When antimony trisulfide (Sb₂S₃) [P2₁/c] is calculated with r2SCAN+rVV10, the gap slope with pressure is -227 meV/GPa, the theoretical gap slope with log volume is 3.59 eV, the theoretical least direct gap slope with log volume is 4.24 eV and the hydrostatic bulk modulus is 15.8 GPa. Experimentally, Sb2S3 (Pnma) has a pressure slope of the gap of -70 meV/GPa and a bulk modulus of 27.2 GPa (300 K, synchrotron powder XRD). When Ba5Sb3F [I4/mcm] is calculated with r2SCAN+rVV10, the gap slope with pressure is -75.5 meV/GPa, the theoretical gap slope with log volume is 2.24 eV, the theoretical least direct gap slope with log volume is 2.74 eV and the hydrostatic bulk modulus is 29.7 GPa. We ran r2SCAN meta-GGA on tellurium dioxide (TeO₂) [Fdd2] and found that its gap slope with pressure is -22.9 meV/GPa, its theoretical gap slope with log volume is 0.76 eV, its theoretical least direct gap slope with log volume is -0.75 eV and its hydrostatic bulk modulus is 33.3 GPa. When TeO2 (tetragonal, P41212) is measured, the bulk modulus is 47.35 GPa (298 K, adiabatic, Hill average from single-crystal constants, ultrasonic pulse). When filled skutterudite CeOs₄P₁₂ is calculated with r2SCAN meta-GGA, the gap slope with pressure is 20.3 meV/GPa, the theoretical gap slope with log volume is -3.81 eV, the theoretical least direct gap slope with log volume is -2.52 eV and the hydrostatic bulk modulus is 188 GPa. Measurements on it find a bulk modulus of 150 GPa (filled skutterudite, LaFe4P12 type, x-ray diffraction). When Ga₂Te₂Se [Cc] is calculated with r2SCAN+rVV10, the gap slope with pressure is 52.5 meV/GPa, the theoretical gap slope with log volume is -1.74 eV, the theoretical least direct gap slope with log volume is -1.74 eV and the hydrostatic bulk modulus is 33.2 GPa. When Ga2Te2Se (defect zincblende, periodic 2D vacancy structures, F-43m) is measured, the bulk modulus is 45 GPa (powder, 300 K, high-pressure X-ray diffraction in diamond anvil cell). We ran r2SCAN+rVV10 on C₈H₂₀Cl₄N₂Pb [P2₁/c] and found that its gap slope with pressure is -76.4 meV/GPa, its theoretical gap slope with log volume is 1.19 eV, its theoretical least direct gap slope with log volume is 1.17 eV and its hydrostatic bulk modulus is 15.6 GPa. When CaY₂Se₄ [Imma] is calculated with r2SCAN+rVV10, the gap slope with pressure is -50.5 meV/GPa, the theoretical gap slope with log volume is 2.41 eV, the theoretical least direct gap slope with log volume is 2.41 eV and the hydrostatic bulk modulus is 47.7 GPa. When Ti2OF5 [P3221] is calculated with r2SCAN+U, the gap slope with pressure is 112 meV/GPa, the theoretical gap slope with log volume is -1.86 eV, the theoretical least direct gap slope with log volume is -0.02 eV, the log moment slope with log volume is -0.01 and the hydrostatic bulk modulus is 16.6 GPa.